Computed values

Compound	Symmetry	Case	Functional	Volume per atom [Å^3/atom]	measured
UBi	Pm$\bar{3}$m	-	HSE03	28.7	UBi (Fm-3m): volume 32.22 Å³/atom (diffraction)
Ti4PtNiAl6	Imm2	+0.5% biaxial strain in the (001) plane	GGA-PBEsol	15.0	-
Ni$_{3}$Fe$_{2}$Co	Amm2	-	MEAM (force field)	11.4	-
Fe$_{2}$As$_{2}$TeSe	P$\bar{1}$	-	PET-OMat-S (machine-learned potential)	17.1	-
Ga$_{2}$Al$_{3}$P$_{5}$	Cm	+1.5% uniaxial strain along [100]	GGA-PBEsol	20.5	-
Ni$_{6}$ZnCd	P$\bar{6}$m2	-	GGA-PBEsol	11.7	-
CdIn$_{2}$O$_{4}$	R3m	-	SevenNet-0 (machine-learned potential)	14.5	CdIn2O4 (Fd-3m): volume 13.75 Å³/atom (diffraction)
Na$_{2}$Li$_{2}$MgZnTe$_{4}$	Cm	-	PET-OMAD-S (machine-learned potential)	26.5	-
Ni$_{3}$Se$_{4}$	Fd$\bar{3}$m	+0.5% biaxial strain in the (001) plane	r²SCAN	17.5	unstrained Ni3Se4 (C2/m): volume 16.79 Å³/atom (diffraction)
C$_{24}$H$_{20}$Si	P$\bar{4}$2$_{1}$c	-	rVV10	9.5	volume 10.29 Å³/atom (293 K, diffraction)
CSe$_{2}$	Pbcn	-	PET-OMat-S+D3(BJ) (machine-learned potential)	29.2	-
orthorhombic Ta$_{3}$N$_{5}$	-	+1.5% uniaxial strain along [100]	GGA-PBEsol	12.8	unstrained Ta3N5 (Cmcm): volume 12.82 Å³/atom (diffraction)
Co$_{8}$Fe$_{4}$GaSi$_{3}$	Pm$\bar{3}$m	-	GGA-PBEsol	10.8	-
BeCu2GeS4	I-4	-1.5% biaxial strain in the (001) plane	PET-OMat-S+D3(BJ) (machine-learned potential)	16.6	-
LiBa$_{2}$Fe$_{2}$N$_{3}$	C2/c	-	r²SCAN	17.2	-
SiTe$_{2}$	Pa$\bar{3}$	+0.8% uniaxial strain along [111]	OFR2	25.6	-